Computed values

compound	space group	system	functional	remark	result	experimental value
AlB2-type TaB2	P6/mmm	-	GGA-PBE	-	volume 9.2 Å³ per atom	volume = 8.93 Å³/atom (diffraction)
NaSrSb	P6̄2m, No. 189	-	r²SCAN	-	calculated band-gap energy 1.42 eV	-
Pb₂Si	Fm3̄m, No. 225	-	GGA-PBEsol	without LO-TO splitting	top zone-centre optical mode 173 cm^-1	-
KZnP	P6₃/mmc, No. 194	-	DFT-LDA	-	volume 22.5 Å³ per atom	volume = 24.48 Å³/atom (diffraction)
B2 ruthenium aluminide	Pm3̄m, No. 221	-	PET-OMAD-S (machine-learned potential)	without LO-TO splitting	top zone-centre optical mode 317 cm^-1	-
SrSn₂Si₂	P3̄m1, No. 164	-	r²SCAN	-	volume 27.0 Å³ per atom	-
BaAlGeH	P3m1, No. 156	at 4 GPa	GGA-PBEsol	-	Hill-averaged shear modulus G_H 47.16 GPa; VRH-averaged elastic modulus E 114.4 GPa; C11 159.7 GPa; C12 41.84 GPa; C13 41.05 GPa	-
InAg₂Sb	P6̄m2, No. 187	-	GGA-PBEsol	-	ρ(300 K) 15.1 μΩ cm	-